Calculated properties

DFT-r2SCAN run on Li2ScCu2As2 (R-3m) finished: minimum over directions of the r2SCAN phonon-limited resistivity ρ at 300 K = 41.28 micro-ohm cm, maximum-to-minimum directional resistivity ratio from the r²SCAN functional = 1.15, electrical resistivity due to phonon scattering at 77 K, calculated with Ziman's formula and the r2SCAN functional = 8.55 micro-ohm cm, phonon-limited temperature coefficient of resistivity α (r2SCAN, 300 K) = 0.354 % per K, Drude relaxation time at 300 K (r2SCAN) = 7.7 fs, ħω_p (r²SCAN) = 3.84 eV
DFT-r2SCAN run on BaCo2In6Ga3 (P6/mmm) finished: minimum over directions of the r2SCAN phonon-limited resistivity ρ at 300 K = 15.28 micro-ohm cm, maximum-to-minimum directional resistivity ratio from the r²SCAN functional = 1.45, electrical resistivity due to phonon scattering at 77 K, calculated with Ziman's formula and the r2SCAN functional = 3.50 micro-ohm cm, phonon-limited temperature coefficient of resistivity α (r2SCAN, 300 K) = 0.353 % per K, Drude relaxation time at 300 K (r2SCAN) = 27.4 fs, ħω_p (r²SCAN) = 3.04 eV
DFT-r2SCAN run on LaCuSi (P-6m2) finished: minimum over directions of the r2SCAN phonon-limited resistivity ρ at 300 K = 49.04 micro-ohm cm, maximum-to-minimum directional resistivity ratio from the r²SCAN functional = 3.1, electrical resistivity due to phonon scattering at 77 K, calculated with Ziman's formula and the r2SCAN functional = 10.48 micro-ohm cm, phonon-limited temperature coefficient of resistivity α (r2SCAN, 300 K) = 0.36 % per K, Drude relaxation time at 300 K (r2SCAN) = 11.2 fs, ħω_p (r²SCAN) = 2.63 eV
DFT-r2SCAN run on ThCo2B2 (I4/mmm) finished: minimum over directions of the r2SCAN phonon-limited resistivity ρ at 300 K = 7.27 micro-ohm cm, maximum-to-minimum directional resistivity ratio from the r²SCAN functional = 3.01, electrical resistivity due to phonon scattering at 77 K, calculated with Ziman's formula and the r2SCAN functional = 1.89 micro-ohm cm, phonon-limited temperature coefficient of resistivity α (r2SCAN, 300 K) = 0.40 % per K, Drude transport lifetime τtr at T = 300 K = 20.0 fs, ħω_p (r²SCAN) = 4.32 eV
DFT-r2SCAN run on BaCd2Ge2 (I4/mmm) finished: minimum over directions of the r2SCAN phonon-limited resistivity ρ at 300 K = 49.97 micro-ohm cm
DFT-r2SCAN run on tetragonal LaC2 (I4/mmm) finished: minimum over directions of the r2SCAN phonon-limited resistivity ρ at 300 K = 11.63 micro-ohm cm, maximum-to-minimum directional resistivity ratio from the r²SCAN functional = 1.74, Ziman resistivity ρe-ph at T = 77 K = 2.25 micro-ohm cm, phonon-limited temperature coefficient of resistivity α (r2SCAN, 300 K) = 0.39 % per K, Drude relaxation time at 300 K (r2SCAN) = 9.2 fs, ħω_p (r²SCAN) = 5.73 eV
DFT-r2SCAN run on MoP2 (Cmc21) finished: minimum over directions of the r2SCAN phonon-limited resistivity ρ at 300 K = 28.75 micro-ohm cm
DFT-r2SCAN run on B2 ScCu (Pm-3m) finished: minimum over directions of the r2SCAN phonon-limited resistivity ρ at 300 K = 23.16 micro-ohm cm, maximum-to-minimum directional resistivity ratio from the r²SCAN functional = 1, electrical resistivity due to phonon scattering at 77 K, calculated with Ziman's formula and the r2SCAN functional = 4.62 micro-ohm cm, phonon-limited temperature coefficient of resistivity α (300 K) = 0.349 % per K, Drude relaxation time at 300 K (r2SCAN) = 6.9 fs, ħω_p (r²SCAN) = 5.54 eV
DFT-r2SCAN run on ScNbB3 (Cmcm) finished: minimum over directions of the r2SCAN phonon-limited resistivity ρ at 300 K = 8.63 micro-ohm cm
DFT-r2SCAN run on NaTl-type LiZn (Fd-3m) finished: minimum over directions of the r2SCAN phonon-limited resistivity ρ at 300 K = 7.46 micro-ohm cm, maximum-to-minimum directional resistivity ratio from the r²SCAN functional = 1, electrical resistivity due to phonon scattering at 77 K, calculated with Ziman's formula and the r2SCAN functional = 1.10 micro-ohm cm, phonon-limited temperature coefficient of resistivity α (300 K) = 0.38 % per K, Drude relaxation time at 300 K (r2SCAN) = 10.1 fs, ħω_p (r²SCAN) = 8.08 eV
DFT-r2SCAN run on TaSiAs (P4/nmm) finished: minimum over directions of the r2SCAN phonon-limited resistivity ρ at 300 K = 42.22 micro-ohm cm, maximum-to-minimum directional resistivity ratio from the r²SCAN functional = 1.02, Ziman resistivity ρe-ph at T = 77 K = 5.89 micro-ohm cm, phonon-limited temperature coefficient of resistivity α (r2SCAN, 300 K) = 0.376 % per K, Drude relaxation time at 300 K (r2SCAN) = 15.1 fs, ħω_p (r²SCAN) = 2.76 eV
DFT-r2SCAN run on BaRhSn2Sb (I4mm) finished: minimum over directions of the r2SCAN phonon-limited resistivity ρ at 300 K = 30.28 micro-ohm cm, maximum-to-minimum directional resistivity ratio from the r²SCAN functional = 1.03, electrical resistivity due to phonon scattering at 77 K, calculated with Ziman's formula and the r2SCAN functional = 5.97 micro-ohm cm, phonon-limited temperature coefficient of resistivity α (r2SCAN, 300 K) = 0.349 % per K, Drude relaxation time at 300 K (r2SCAN) = 14.2 fs, ħω_p (r²SCAN) = 3.33 eV
DFT-r2SCAN run on rock salt ScP (Fm-3m) finished: minimum over directions of the r2SCAN phonon-limited resistivity ρ at 300 K = 15.60 micro-ohm cm, maximum-to-minimum directional resistivity ratio from the r²SCAN functional = 1, Ziman resistivity ρe-ph at T = 77 K = 0.90 micro-ohm cm, phonon-limited temperature coefficient of resistivity α (r2SCAN, 300 K) = 0.43 % per K, Drude relaxation time at 300 K (r2SCAN) = 43.0 fs, ħω_p (r²SCAN) = 2.70 eV
DFT-r2SCAN run on TaGa3 (I4/mmm) finished: minimum over directions of the r2SCAN phonon-limited resistivity ρ at 300 K = 24.89 micro-ohm cm, maximum-to-minimum directional resistivity ratio from the r²SCAN functional = 1.16, electrical resistivity due to phonon scattering at 77 K, calculated with Ziman's formula and the r2SCAN functional = 4.12 micro-ohm cm, phonon-limited temperature coefficient of resistivity α (r2SCAN, 300 K) = 0.36 % per K, Drude transport lifetime τtr at T = 300 K = 30.7 fs, ħω_p (r²SCAN) = 2.47 eV
DFT-r2SCAN run on rock salt ScS finished: minimum over directions of the r2SCAN phonon-limited resistivity ρ at 300 K = 33.06 micro-ohm cm, maximum-to-minimum directional resistivity ratio from the r²SCAN functional = 1, electrical resistivity due to phonon scattering at 77 K, calculated with Ziman's formula and the r2SCAN functional = 5.64 micro-ohm cm, phonon-limited temperature coefficient of resistivity α (r2SCAN, 300 K) = 0.357 % per K, Drude relaxation time at 300 K (r2SCAN) = 3.3 fs, ħω_p (r²SCAN) = 6.70 eV
DFT-r2SCAN run on V2CP MAX phase finished: minimum over directions of the r2SCAN phonon-limited resistivity ρ at 300 K = 15.16 micro-ohm cm
DFT-r2SCAN run on BaIr2Ge2 (I4/mmm) finished: minimum over directions of the r2SCAN phonon-limited resistivity ρ at 300 K = 14.58 micro-ohm cm, maximum-to-minimum directional resistivity ratio from the r²SCAN functional = 2.41, electrical resistivity due to phonon scattering at 77 K, calculated with Ziman's formula and the r2SCAN functional = 4.61 micro-ohm cm, phonon-limited temperature coefficient of resistivity α (r2SCAN, 300 K) = 0.351 % per K, Drude relaxation time at 300 K (r2SCAN) = 21.7 fs, ħω_p (r²SCAN) = 3.07 eV
DFT-r2SCAN run on Sr2Pd2Cd (Immm) finished: minimum over directions of the r2SCAN phonon-limited resistivity ρ at 300 K = 8.72 micro-ohm cm, maximum-to-minimum directional resistivity ratio from the r²SCAN functional = 1.85, Ziman resistivity ρe-ph at T = 77 K = 2.43 micro-ohm cm, phonon-limited temperature coefficient of resistivity α (r2SCAN, 300 K) = 0.344 % per K, Drude relaxation time at 300 K (r2SCAN) = 19.2 fs, ħω_p (r²SCAN) = 4.69 eV
DFT-r2SCAN run on L10 PtZn (P4/mmm) finished: minimum over directions of the r2SCAN phonon-limited resistivity ρ at 300 K = 2.46 micro-ohm cm, maximum-to-minimum directional resistivity ratio from the r²SCAN functional = 1.49, electrical resistivity due to phonon scattering at 77 K, calculated with Ziman's formula and the r2SCAN functional = 0.60 micro-ohm cm, phonon-limited temperature coefficient of resistivity α (r2SCAN, 300 K) = 0.35 % per K, Drude transport lifetime τtr at T = 300 K = 26.8 fs, ħω_p (r²SCAN) = 7.61 eV
DFT-r2SCAN run on Sr2Pd4P3 (I-4m2) finished: minimum over directions of the r2SCAN phonon-limited resistivity ρ at 300 K = 31.45 micro-ohm cm
DFT-r2SCAN run on Th3Si5H (P-62m) finished: minimum over directions of the r2SCAN phonon-limited resistivity ρ at 300 K = 67.56 micro-ohm cm, maximum-to-minimum directional resistivity ratio from the r²SCAN functional = 1.66, electrical resistivity due to phonon scattering at 77 K, calculated with Ziman's formula and the r2SCAN functional = 13.39 micro-ohm cm, phonon-limited temperature coefficient of resistivity α (300 K) = 0.38 % per K, Drude relaxation time at 300 K (r2SCAN) = 6.0 fs, ħω_p (r²SCAN) = 2.97 eV
DFT-r2SCAN run on Zr2GeAsTe2 (P-4m2) finished: minimum over directions of the r2SCAN phonon-limited resistivity ρ at 300 K = 13.46 micro-ohm cm
DFT-r2SCAN run on NiSi (Pmmn) finished: minimum over directions of the r2SCAN phonon-limited resistivity ρ at 300 K = 7.12 micro-ohm cm, maximum-to-minimum directional resistivity ratio from the r²SCAN functional = 1.67, Ziman resistivity ρe-ph at T = 77 K = 1.24 micro-ohm cm, phonon-limited temperature coefficient of resistivity α (r2SCAN, 300 K) = 0.385 % per K, Drude relaxation time at 300 K (r2SCAN) = 19.6 fs, ħω_p (r²SCAN) = 5.10 eV [expt.: NiSi (Pnma): plasma energy = 3.8 eV (Drude fit to optical constants)]
DFT-r2SCAN run on NbBeB (P63/mmc) finished: minimum over directions of the r2SCAN phonon-limited resistivity ρ at 300 K = 10.89 micro-ohm cm, maximum-to-minimum directional resistivity ratio from the r²SCAN functional = 1.04, electrical resistivity due to phonon scattering at 77 K, calculated with Ziman's formula and the r2SCAN functional = 0.76 micro-ohm cm, phonon-limited temperature coefficient of resistivity α (300 K) = 0.482 % per K, Drude relaxation time at 300 K (r2SCAN) = 51.1 fs, ħω_p (r²SCAN) = 2.93 eV
DFT-r2SCAN run on LiMgBe4 (F-43m) finished: minimum over directions of the r2SCAN phonon-limited resistivity ρ at 300 K = 6.86 micro-ohm cm, maximum-to-minimum directional resistivity ratio from the r²SCAN functional = 1, electrical resistivity due to phonon scattering at 77 K, calculated with Ziman's formula and the r2SCAN functional = 0.13 micro-ohm cm, phonon-limited temperature coefficient of resistivity α (300 K) = 0.54 % per K, Drude relaxation time at 300 K (r2SCAN) = 19.0 fs, ħω_p (r²SCAN) = 6.13 eV
DFT-r2SCAN run on LiPd5Se (P4/mmm) finished: minimum over directions of the r2SCAN phonon-limited resistivity ρ at 300 K = 12.45 micro-ohm cm, maximum-to-minimum directional resistivity ratio from the r²SCAN functional = 1.44, Ziman resistivity ρe-ph at T = 77 K = 2.85 micro-ohm cm, phonon-limited temperature coefficient of resistivity α (r2SCAN, 300 K) = 0.353 % per K, Drude relaxation time at 300 K (r2SCAN) = 15.3 fs, ħω_p (r²SCAN) = 4.52 eV
DFT-r2SCAN run on MgNbB4 (P6/mmm) finished: minimum over directions of the r2SCAN phonon-limited resistivity ρ at 300 K = 13.92 micro-ohm cm, maximum-to-minimum directional resistivity ratio from the r²SCAN functional = 1.61, electrical resistivity due to phonon scattering at 77 K, calculated with Ziman's formula and the r2SCAN functional = 0.86 micro-ohm cm, phonon-limited temperature coefficient of resistivity α (300 K) = 0.512 % per K, Drude relaxation time at 300 K (r2SCAN) = 10.0 fs, ħω_p (r²SCAN) = 5.54 eV
DFT-r2SCAN run on YCu2Si2 (I4/mmm) finished: minimum over directions of the r2SCAN phonon-limited resistivity ρ at 300 K = 9.28 micro-ohm cm, maximum-to-minimum directional resistivity ratio from the r²SCAN functional = 1.07, electrical resistivity due to phonon scattering at 77 K, calculated with Ziman's formula and the r2SCAN functional = 1.22 micro-ohm cm, phonon-limited temperature coefficient of resistivity α (r2SCAN, 300 K) = 0.39 % per K, Drude relaxation time at 300 K (r2SCAN) = 19.4 fs, ħω_p (r²SCAN) = 5.10 eV
DFT-r2SCAN run on ZrAs (Fm-3m) finished: minimum over directions of the r2SCAN phonon-limited resistivity ρ at 300 K = 41.07 micro-ohm cm, maximum-to-minimum directional resistivity ratio from the r²SCAN functional = 1, electrical resistivity due to phonon scattering at 77 K, calculated with Ziman's formula and the r2SCAN functional = 8.13 micro-ohm cm, phonon-limited temperature coefficient of resistivity α (r2SCAN, 300 K) = 0.348 % per K, Drude relaxation time at 300 K (r2SCAN) = 3.2 fs, ħω_p (r²SCAN) = 6.12 eV
DFT-r2SCAN run on SrAg5 (P6/mmm) finished: minimum over directions of the r2SCAN phonon-limited resistivity ρ at 300 K = 4.85 micro-ohm cm
DFT-r2SCAN run on NbGeSb (P4/nmm) finished: minimum over directions of the r2SCAN phonon-limited resistivity ρ at 300 K = 33.31 micro-ohm cm, maximum-to-minimum directional resistivity ratio from the r²SCAN functional = 1.64, electrical resistivity due to phonon scattering at 77 K, calculated with Ziman's formula and the r2SCAN functional = 5.14 micro-ohm cm, phonon-limited temperature coefficient of resistivity α (r2SCAN, 300 K) = 0.372 % per K, Drude relaxation time at 300 K (r2SCAN) = 27.0 fs, ħω_p (r²SCAN) = 2.18 eV
DFT-r2SCAN run on L12 MgPt3 finished: minimum over directions of the r2SCAN phonon-limited resistivity ρ at 300 K = 13.03 micro-ohm cm